DFT results

formula & space group & case & method & remark & result & expt. \\
\hline
moganite (silicon(IV) oxide) & - & uniaxial [100] strain of +1.5% & SevenNet-0 (machine-learned potential) & - & strain energy per atom 0.274 meV/atom; uniaxial stress (tension positive) 0.742 GPa & - \\
orthorhombic PbSn2ZnTe4 & Pmm2, no. 25 & - & MS0 & doubtful: it includes the strain energy of another functional's geometry & heat of formation -0.20 eV atom⁻¹ & - \\
La3SnC2 & I4/mmm & - & SCAN & - & DOS near EF (about ±0.2 eV) 0.296 states/eV per atom & - \\
Sn3Si2 & R3m & +1.6% uniaxial strain along [11-20] & r2SCAN & - & strain energy per atom 1.679 meV/atom; uniaxial stress (tension positive) 1.328 GPa & - \\
tetragonal GeNi6Ga & P4/mmm, no. 123 & - & PBEsol+DMFT & - & max. long-lived d moment (PM state) 0.155 μ_B; max. instantaneous d moment 1.017 μ_B; QP mass enhancement 1.646 & - \\
tetragonal MnCu4Hg5 & P4/mmm, no. 123 & (001) biaxial strain, ε = -2.4% & PBEsol & - & volume 16.0 Å³/atom & - \\
Ti6CuTe2 & P-62m & on the lattice of Zr6CuTe2 & r2SCAN & - & average nearest-neighbor distance ⟨dNN⟩ 2.788 Å; d_avg (Ti site to first-shell neighbours) 3.132 Å & - \\
C4H6AuF6N2P & Pa-3 & +1% uniaxial strain along [110] & rVV10 & doubtful: the cell may not be fully relaxed & strain energy per atom -0.040 meV/atom & - \\
tetragonal CaZnSb2 & I4/mmm, no. 139 & - & PBEsol & - & heat of formation -0.52 eV atom⁻¹ & - \\
tetragonal Ti2Cu3 & I4/mmm, no. 139 & - & vdW-DF-C09 & - & magnetization M 0.09 μ_B/atom & - \\
tetragonal Mg2ZnO3 & I4/mmm, no. 139 & (100)-plane biaxial strain: +1%, cell clamped out of plane & PBEsol & without LO-TO splitting & highest-frequency Γ mode without LO–TO splitting 544 cm^-1 & - \\
monoclinic CdSnSTe & P2/m, no. 10 & - & r2SCAN & - & ρ 6.231 g/cm^3; average nearest-neighbor distance ⟨dNN⟩ 2.911 Å; lattice constant a 7.227 Å; lattice constant b 4.207 Å; length of lattice vector c 7.269 Å; conventional unit cell angle β 109.5 ° & - \\
HfSn4Se10 & P-3m1 & - & r2SCAN+D3(BJ) & - & lattice constant a 3.809 Å; length of lattice vector c 31.14 Å; ρ 6.126 g/cm^3; average nearest-neighbor distance ⟨dNN⟩ 2.701 Å; shortest Sn–X distance (X in the first shell) 2.707 Å; maximum distance from Sn to its first-shell neighbors 2.708 Å & - \\
monoclinic Mg2CdGeS4 & Cm, no. 8 & - & rev-vdW-DF2 & doubtful: the result may have an error that comes from the set-up or the analysis & d_avg (S site to first-shell neighbours) 2.638 Å & - \\
rhombohedral zinc metasilicate & R32, no. 155 & (0001) biaxial strain, ε = -1% & r2SCAN & doubtful & hole conductivity effective mass (directional harmonic mean) 1.286 m_e & - \\
Ru6Al5Si & Cmmm & - & r2SCAN & - & DOS near EF (about ±0.4 eV) 0.620 states/eV per atom & - \\
monoclinic NaLiGaSbS4 & P2/m, no. 10 & in the unit cell of NaLiScSbS4 & r2SCAN & - & hole conductivity effective mass (directional harmonic mean) 0.600 m_e & - \\
monoclinic Nb2Mo5 & C2/m, no. 12 & (001) biaxial strain, ε = -1.5% & r2SCAN & - & DOS near EF (about ±0.2 eV) 0.495 states/eV per atom; strain energy per atom 10.50 meV/atom; half-trace of the in-plane stress tensor (compression negative) -6.940 GPa & - \\
tetragonal PbZn4S3Se2 & I-4m2, no. 119 & - & WC & - & calculated direct gap Eg,dir 1.413 eV & - \\
tetragonal Sc5Co4Pd & P4/mmm, no. 123 & - & r2SCAN & - & DOS near EF (about ±0.2 eV) 0.496 states/eV per atom & - \\
Sr4In5La & P4/mmm & - & HSE06 & - & heat of formation -0.49 eV atom⁻¹ & - \\
InAl5As4Sb2 & P3m1 & - & SOGGA & - & heat of formation -0.17 eV atom⁻¹ & - \\
CaF2 & Fm-3m & +1.5% biaxial strain in the (110) plane & HSE06 & - & volume 13.9 Å³/atom & unstrained CaF2 (Fm-3m): volume 13.59 Å³/atom (298 K, diffraction) \\
cubic Ni2In & Fd-3m, no. 227 & - & HSE06 & doubtful: it includes the strain energy of another functional's geometry & relative energy vs. the P63/mmc polymorph 76.98 meV/atom & - \\